rhombohedral Ga2Co9Ru6Eu2 (No. 166) by PBE+U => calculated gap between occupied and unoccupied bands at the sampled k-points (may overestimate the band gap, reported as 0 below 0.1 eV) 0.00 eV
trigonal Ga2InP2As (No. 156), under 2 GPa pressure by GFN1-xTB (tight binding) => frequency of the lowest Γ-point optical mode (negative values denote imaginary frequencies) 33.82 cm^-1
WVS2Te2, sheet, -1.5% biaxial strain in its plane by PBE (remark: doubtful) => work function φ 4.54 eV
monoclinic Si4GeC2Sn (No. 6), +3% equibiaxial strain in (100) by GFN1-xTB (tight binding) => density of states N(E) averaged over approximately E_F ± 0.2 eV 0.278 states/eV per atom, E_strain 13.63 meV per atom, average in-plane normal stress (+ tensile, − compressive) 4.133 GPa
hexagonal Ga3FeEu3Ho5 (No. 186) by PBE+U => cell volume per atom 26.9 Å3/atom
monoclinic HgMnSe2 (No. 8) by PBE => net magnetic moment μ 0.00 μ_B/atom
wolframite-type iron(II) tungstate by PBEsol => density of states N(E) averaged over approximately E_F ± 0.4 eV 0.467 states/eV per atom, spin polarization ratio near the Fermi energy -99.58 %, maximum site-projected spin moment 3.542 Bohr magnetons [measured: ordered moment = 4.75 μB (for Fe, 30 K, neutron powder diffraction)]
rhombohedral V3MnLi2O8 (No. 160), under 8 GPa pressure by WC => maximum site-projected spin moment 3.533 Bohr magnetons
rhombohedral ordered Ta0.6Nb0.4C (No. 166), uniaxially strained by -1% along [11-20] by PBEsol => density of states N(E) averaged over approximately E_F ± 0.2 eV 0.326 states/eV per atom, E_strain 1.909 meV per atom, uniaxial stress (tension positive) -5.487 GPa
tetragonal Hf2SrBaO6 (No. 123), uniaxially strained by -1% along [001] by PBE => electron effective mass 0.48 m_e
cubic thallium tantalum selenide (No. 217) by PBE (remark: doubtful) => hole eff. mass (directional harmonic avg.) 1.044 m_e
gahnite (zinc aluminate) by PBEsol+U => electron effective mass 0.35 m_e
trigonal In4TeSe2S (No. 156) by PBE+D3(BJ) => frequency of the lowest Γ-point optical mode (negative values denote imaginary frequencies) 19.16 cm^-1
orthorhombic Al4GaIn2P7 (No. 44) by LDA (remark: doubtful) => electron effective mass 0.38 m_e
monoclinic SnSi3CGe3 (No. 8) by SevenNet-0 (machine-learned potential) => E_form 0.18 eV atom⁻¹
trigonal GaInCu2O4 (No. 164) by WC (remark: without LO-TO splitting) => maximum zone-center phonon frequency (no LO-TO splitting) 729 cm^-1
monoclinic VTiHf2N4 (No. 10) by PBEsol => net magnetic moment μ 0.09 μ_B/atom
cubic MoHgCsS4 (No. 216) by r2SCAN => mass per unit volume 2.723 g/cc, mean NN distance 2.600 angstrom, a-axis lattice constant 11.08 angstrom, mean distance between the mercury site and the 4 closest atoms 2.606 angstrom
tetragonal NiCoSi4 (No. 141), [110] axis strained by +1.6%, remaining dimensions unchanged by rSCAN => density of states N(E) averaged over approximately E_F ± 0.4 eV 0.187 states/eV per atom
tetragonal AlNaSi (No. 129), +2.25% equibiaxial strain in (001) by r2SCAN => cell volume per atom 21.3 Å3/atom [measured: unstrained AlNaSi (P4/nmm): volume = 21.03 Å³/atom (diffraction)]
SiO2 (C2221), -2% biaxial strain in the (001) plane by PBE => cell volume per atom 15.1 Å3/atom [measured: unstrained SiO2 (C2221): volume = 15.08 Å³/atom (diffraction)]
tetragonal Co3Ru3MoTi (No. 115) by MACE-MPA-0 (machine-learned potential) (remark: without LO-TO splitting) => maximum zone-center phonon frequency (no LO-TO splitting) 229 cm^-1
cubic SnTi2BaO6 (No. 225), in the unit cell of PbTi2SnO6 by PBEsol => mean NN distance 2.118 angstrom, mean distance between the barium site and the 12 closest atoms 2.766 angstrom
SnGeO2 (P21/m) by LDA => calculated VBM–CBM gap 1.14 eV